Calculated properties

Cd3Zn2S5 [No. 8], Cd-site In (In_Cd) (site 2 of 3), 1 in 9; PET-OMat-S (machine-learned potential); substitutional energy 0.54 eV
SrCuBiSe3 [P21/m]; HSE06 hybrid DFT; minimum distance between any two atoms 2.496 Å
trititanium aluminide [No. 139], (100) face, 3.9 Å film; r2SCAN meta-GGA; average distance from each atom to its closest neighbor 2.660 Å; film thickness (nucleus to nucleus) 1.851 Å; minimum distance between any two atoms 2.645 Å
iron chromite [No. 63], neutral Cr vacancy (V_Cr), 42-atom cell; HSE06 hybrid DFT; calculated largest Eg near the Fermi energy 0.806 eV; calculated E_LUMO − E_HOMO 0.686 eV; net μ_spin per cell 4 μB; max. atomic spin moment ms 4.060 μB [experiment: undoped FeCr2O4 (Fddd): band gap = 2.5 eV (single crystal, 10 K, optical conductivity onset from reflectivity)]
ZrCuGa [Pnma], (010) surface, 4.1 Å film; GAM; work function 4.17 eV
Sb2Te3 [P-3m1], sheet, 2 layers; HISS; calculated min. direct gap 0.984 eV
V5B2Ge [No. 140]; PBEsol+U; DOS near EF (about ±0.4 eV) 0.461 states/eV per atom
Hf2Pt2GaBi [I-42d]; HSE06 hybrid DFT; density 13.53 g cm⁻³; average distance from each atom to its closest neighbor 2.674 Å; lattice parameter a 6.323 Å; lattice constant c 12.59 Å; average distance d_avg from Hf to the 10 nearest atoms 2.989 Å